First-principles data

tetragonal Ti6IrCu [I4/mmm]
functional: PET-MAD-S 1.6 (machine-learned potential)
remark: without LO-TO splitting
ω_max(Γ): 267 cm^-1

monoclinic HfTaSnSe6 [Cm], at a pressure of 3 GPa
functional: r2SCAN+D3(BJ)
longest Ta bond length in the first coordination shell: 2.597 Å
relative volume change: -7.221 %

hexagonal dihafnium silicide [P-62m]
functional: r²SCAN
bulk modulus B0: 145 GPa

trigonal Fe3Co2 [P-3m1], biaxially strained by -3% in the (0001) plane
functional: GGA-PBEsol
atomic volume: 11.8 Å^3/atom

monoclinic Sc6AsP4Bi [C2/m]
functional: r²SCAN
near-Fermi-level density of states (DOS, window half-width ≈ 0.4 eV): 0.144 states/eV per atom

monoclinic Lu2Bi4O9 [C2/m]
functional: HSE12s
calculated bandgap energy: 1.94 eV

tetragonal MgSc2Ru [P4/mmm]
functional: HSE12s
elastic stiffness coefficient c13: 49.32 GPa
elastic stiffness coefficient c33: 72.97 GPa
elastic stiffness coefficient c44: 63.46 GPa
polycrystalline Poisson's ratio ν (Hill average): 0.232
isotropic aggregate VP: 5.607 km/s
aggregate shear-wave velocity VS: 3.314 km/s

monoclinic CmS2 [P2_1/m], under uniaxial strain of +1.6% in the [001] direction, other dimensions fixed
functional: HSE
max. atomic spin moment ms: 6.774 μ_B

MnBeSe2 [I-42d]
functional: PET-OMat-S (machine-learned potential)
remark: not the ground state
atomic volume: 21.1 Å^3/atom

tetragonal Au2CuSb [P4/mmm]
functional: DFT-LDA
enthalpy of formation: 0.10 eV per atom

Cd2WNbN4 [P-6m2]
functional: OFR2
near-Fermi-level density of states (DOS, window half-width ≈ 0.2 eV): 0.359 states/eV per atom

MgRuGa [Cmcm]
functional: GGA-PBEsol
atomic volume: 15.5 Å^3/atom

tetragonal Mo4Fe [I4/m]
functional: PET-OMat-S (machine-learned potential)
bulk modulus B0: 214 GPa

tetragonal Sc5MnPd4 [P4/mmm], FM
functional: HSE
calculated bandgap energy: 0.00 eV

monoclinic RbAlS2 [C2/c]
functional: HSE
calculated bandgap energy: 4.38 eV

rhombohedral SbBSe [R-3m]
functional: DFT-LDA
near-Fermi-level density of states (DOS, window half-width ≈ 0.2 eV): 0.142 states/eV per atom

SnSi4C [P3m1]
functional: HSE
calculated bandgap energy: 0.00 eV

orthorhombic TiSi2O6 [C222], at a pressure of 5 GPa
functional: r²SCAN
reciprocal of the direction-averaged inverse hole effective mass: 1.996 mₑ

L12 VCo3, biaxially strained by +2% in the (111) plane
functional: GGA-PBEsol
atomic volume: 10.8 Å^3/atom
observed: unstrained VCo3 (P6/mmm): volume = 11.21 Å³/atom (diffraction)

trigonal Rh3NiGa2 [P-3m1], -3% [1-100] uniaxial strain
functional: MACE-MPA-0 (machine-learned potential)
atomic volume: 13.4 Å^3/atom

tetragonal Cu8SnGe [P422], +1% [110] uniaxial strain
functional: GGA-PBEsol
near-Fermi-level density of states (DOS, window half-width ≈ 0.2 eV): 0.269 states/eV per atom
elastic strain energy: 0.409 meV/atom
uniaxial stress σ (positive in tension): 1.109 GPa

GaSc2N3 [Cmcm], +1.5% biaxial strain in the (100) plane
functional: r²SCAN
atomic volume: 12.8 Å^3/atom

tetragonal Li4TiS4 [I-42m]
functional: WC
calculated direct gap Eg,dir: 2.733 eV

rhombohedral Na2InBiI6 [R3], biaxially strained by +0.5% in the (0001) plane
functional: HSE
lattice parameter a: 8.158 Å
unit-cell parameter c: 22.33 Å
density ρ: 4.379 g cm⁻³
⟨dNN⟩: 3.154 Å
minimum first-shell distance around In: 3.421 Å
longest In bond length in the first coordination shell: 3.497 Å

tetragonal Fe5CoSi2 [P-4m2]
functional: AM05
atomic volume: 10.5 Å^3/atom

Ti2AlC MAX phase [P6_3/mmc]
functional: r²SCAN
atomic volume: 13.9 Å^3/atom

TiNi5Cu2 [I4/mmm], +1.6% biaxial strain in the (001) plane
functional: EAM (force field)
elastic strain energy: 2.712 meV/atom
⟨σ∥⟩ (tension positive): 2.159 GPa

orthorhombic Pt2Al [Pmma], biaxially strained by -1% in the (100) plane
functional: GGA-PBEsol
near-Fermi-level density of states (DOS, window half-width ≈ 0.4 eV): 0.240 states/eV per atom
elastic strain energy: 3.688 meV/atom
⟨σ∥⟩ (tension positive): -4.108 GPa

YGa3 [Pm-3m]
functional: PET-MAD-S 1.6 (machine-learned potential)
lowest zone-centre optic mode frequency (negative when imaginary): 58.45 cm^-1

La3Ag2NiGa2Sn [Cm]
functional: GGA-PBEsol
near-Fermi-level density of states (DOS, window half-width ≈ 0.4 eV): 0.680 states/eV per atom
energy relative to the Amm2 ordering: 3.710 meV/atom

cubic LiTiRhPb [F-43m], at the lattice parameters of LiZrRhPb
functional: optB88-vdW
bulk modulus B0: 75 GPa

tetragonal TiIrNi2Ge2 [P4mm]
functional: WC
remark: doubtful: it includes the strain energy of another functional's geometry
enthalpy of formation: -0.40 eV per atom